Formula & Space group & System & Method & Remark & Result & expt. \\
\hline
Cd₂BaCTe & P3m1 & antimony-for-tellurium substitution (SbTe), 1 in every 6 substituted & SevenNet-0+D3(BJ) (machine-learned potential) & - & substitutional energy 1.05 eV & - \\
Cd₂MgS₃ (010) surface & Imm2 & t_film = 12.2 Å & HSE06@PBE & - & E_vac − E_VBM 6.96 eV & - \\
Fe₅Mn & P2/m & - & MEAM (force field) & without LO-TO splitting & highest optical phonon frequency at Γ 273 cm^-1 & - \\
B20 RuGe (001) surface & P2₁3 & t_film = 7.2 Å & SevenNet-0 (machine-learned potential) & - & surface energy σ 1.18 J/m² & - \\
CuAu-ordered GaInSb₂ & P-4m2 & neutral gallium-on-antimony antisite defect (GaSb), 32-atom host supercell, chemical potentials taken from the elemental phases & LDA & doubtful: it includes the strain energy of another functional's geometry & formation energy 0.89 eV & - \\
Pb₂Si₂GeC₃ & Fmm2 & - & r²SCAN & - & electronic DOS in a window of about ±0.4 eV centered on the Fermi energy 0.280 states/eV per atom & - \\
Bi₂Sb₂Se₃Te₃ & - & two-dimensional crystal & PBEsol & doubtful & conduction band minimum below the vacuum level 4.81 eV & - \\
Pt2GeSi & Pmn21 & - & SevenNet-0 (machine-learned potential) & - & min. optical phonon freq. at Γ (imag. as negative) 11.81 cm^-1 & - \\
CoCuBaAs₂ & I-4m2 & - & PET-OMat-S (machine-learned potential) & - & G_VRH 27.79 GPa; Young's modulus (Voigt–Reuss–Hill average) 71.93 GPa; C11 115.4 GPa; C12 24.92 GPa; C13 46.96 GPa; C33 65.29 GPa & - \\
chalcopyrite-type CuPN₂ (110) surface & - & t_film = 4.6 Å & PBE+D3(BJ) & - & conduction band minimum below the vacuum level 4.07 eV & - \\
beta-Sn3N4 & P63/m & (0001) surface, 6.9 Å film & r²SCAN & - & E_vac − E_VBM 5.35 eV & Sn3N4 (Fd-3m): ionisation energy 5.9 eV (film) \\
PdPtGeSi & Pmc2₁ & - & LDA & doubtful: it includes the strain energy of another functional's geometry & formation energy from the elements -0.56 eV/atom & - \\
AlGa₂B₂P₅ (11-20) surface & R3m & t_film = 7.2 Å & PBE & - & E_vac − E_VBM 5.35 eV & - \\
SnGeO₄ (100) surface & P-42₁m & t_film = 4.6 Å & optB88-vdW & - & conduction band minimum below the vacuum level 5.96 eV & - \\
Ni2GeSi & Pmn21 & (100) surface, 6.7 Å film & PBEsol & - & electronic DOS in a window of about ±0.2 eV centered on the Fermi energy 0.438 states/eV per atom & - \\
monoclinic Ag₂CO₃ & - & neutral missing oxygen atom (VO) (3-fold site), 36-atom host supercell, chemical potentials taken from the elemental phases & r²SCAN & doubtful: it includes the strain energy of another functional's geometry & formation energy 3.84 eV & - \\
Mo₃W₂ (100) surface & C2/m & t_film = 19.2 Å & PBEsol & - & work function Φ 4.17 eV & - \\
AlZn₂Ni₃ & P4/mmm & - & PBE & - & unit-cell parameter a 2.782 Å; lattice constant c 9.404 Å & - \\
chalcopyrite GaCuSe₂ & - & neutral gallium-on-copper antisite defect (GaCu), 32-atom simulation cell & PBEsol & - & calculated energy separation between the highest filled and lowest empty states 0.000 eV & - \\
WTiO₅ & Pmn2₁ & - & PBE & - & unit-cell parameter a 3.802 Å; cell length b 3.939 Å; lattice constant c 12.66 Å; density ρ 5.462 g/cm^3; average nearest-neighbor distance ⟨dNN⟩ 1.807 Å; shortest interatomic contact 1.687 Å & - \\
MgHgSeTe & P3m1 & (11-20) surface, 4.4 Å film & revTPSS & doubtful: it includes the strain energy of another functional's geometry & surface energy σ 0.17 J/m² & - \\
LaOF & F-43m & - & PBE & - & formation energy from the elements -3.83 eV/atom & LaOF (R-3m): formation enthalpy -1211 kJ/mol, or -4.184 eV/atom (powder, 298 K, oxide melt drop solution calorimetry) \\
Pb2WO5 & C2/m & V substituting for W, 1 in 4 & r²SCAN & - & unit-cell parameter a 13.91 Å; cell length b 5.756 Å; lattice constant c 7.268 Å; mean dopant-site bond length (CN = 4) 1.721 Å; change in cell volume per atom -4.710 % & - \\
AlSb & I-4m2 & neutral Sb vacancy, under +1.6% of biaxial strain in the (001) plane, 54-atom cell & PBEsol & - & average displacement of first-nearest-neighbor atoms away from the defect site -0.257 Å; maximum host-atom displacement 0.273 Å & - \\